First-principles data

ordered In₀.₈₇₅Al₀.₁₂₅P₀.₂₅As₀.₇₅ in #6, external pressure of 2 GPa by PBE -> volume 27 Å^3/atom
W3MoO12 in Amm2, -2.4% uniaxial strain along [010] by r2SCAN -> volume 14 Å^3/atom
B₂NP in #187 by rev-vdW-DF2 -> volume 12 Å^3/atom
ordered SnS₀.₅Te₀.₅ in #8, under uniaxial strain of -3% in the [100] direction by PBE -> volume 28 Å^3/atom
ordered Ba₀.₅Sr₀.₅MoO₃ in #123, -3.6% (001) biaxial strain by PBE -> volume 13 Å^3/atom
bismuth selenoiodide in #62 by r2SCAN+D3(BJ) -> volume 33 Å^3/atom; vs observed: volume 32.34 Å³/atom (293 K, diffraction)
Cu₃TaSe₃S in #160, +1.5% (11-20) biaxial strain by PET-OMAD-S (machine-learned potential) -> volume 22 Å^3/atom
ordered ZnS₀.₅Se₀.₅ in #156, +1% (11-20) biaxial strain by Stillinger-Weber (force field) -> volume 22 Å^3/atom
BaTiNi₂Sb₂ (barium titanium nickel antimonide) in #160, under uniaxial strain of +1% in the [0001] direction by PBEsol -> volume 22 Å^3/atom
InAl2BN4 in Amm2 by PBE+D3(BJ) -> volume 14 Å^3/atom
Cs₂Fe₂As₂O₉ in #2 by PBE+U -> volume 20 Å^3/atom
aluminium oxychloride in #59 by LDA -> volume 14 Å^3/atom; vs observed: volume 16.71 Å³/atom (diffraction)
SnZnO₂ (tin zinc oxide) in #99, external pressure of 2 GPa by SevenNet-l3i5+D3(BJ) (machine-learned potential) -> volume 15 Å^3/atom
CaZnAsBr in #160 by PBEsol -> volume 33 Å^3/atom
La₂Y₃LuO₉ (lanthanum yttrium lutetium oxide) in #8, -2% (100) biaxial strain by PBE -> volume 15 Å^3/atom
ordered Si₀.₇₅Ge₀.₂₅O₂ in #71 by rigid-ion Morse (force field) -> volume 9 Å^3/atom
ordered Sn₀.₁₂₅Si₀.₃₇₅Ge₀.₅ in #215 by MACE-MPA-0 (machine-learned potential) -> volume 23 Å^3/atom
In₂BAl₂N₅ in #160 by PET-OMat-S (machine-learned potential) -> volume 12 Å^3/atom
intermetallic SmPd₂Ga₂ in #139, -1% (110) biaxial strain by SevenNet-l3i5 (machine-learned potential) (remark: doubtful: it relaxed to a cell whose proportions differ from the given one's by over 8%) -> volume 19 Å^3/atom; vs observed: unstrained SmPd2Ga2 (I4/mmm): volume 18.52 Å³/atom (298 K, diffraction)
GeBiSbTe4 in R3m by LDA -> volume 30 Å^3/atom
silica in #155 by LDA -> volume 16 Å^3/atom; vs observed: SiO2 (P3221): volume 12.56 Å³/atom (diffraction)
intermetallic RuNiAl₂ in #123, +2% (110) biaxial strain by PBEsol -> volume 13 Å^3/atom
Pb₂SnSe₂Te in #44 by PET-OMat-S (machine-learned potential) -> volume 31 Å^3/atom
Al₃BN₂As₂ in #25 by PBEsol -> volume 14 Å^3/atom
SrYCoO4 in Cmcm, Amm2 order with 78% unlike pairs by MACE-MPA-0 (machine-learned potential) -> volume 13 Å^3/atom
Sn2Ge2Se3Te in P4/mmm by PET-OMAD-S (machine-learned potential) -> volume 25 Å^3/atom
MoSeTe in #187 by PBE+D3(BJ) -> volume 22 Å^3/atom
wurtzite tin carbide by optB88-vdW -> volume 17 Å^3/atom
GdPt₂GeSi in #129 by PBE+U -> volume 18 Å^3/atom
BePbAs₂ (beryllium lead arsenide) in #160, under uniaxial strain of -1.2% in the [11-20] direction by PBE -> volume 24 Å^3/atom
ordered Zn₀.₅Hg₀.₅Se₀.₅Te₀.₅ in #25 by SevenNet-0 (machine-learned potential) -> volume 30 Å^3/atom
Ti₃PtSi₄ (titanium platinum silicide) in #6, +1.5% (010) biaxial strain by PET-OMAD-S (machine-learned potential) -> volume 15 Å^3/atom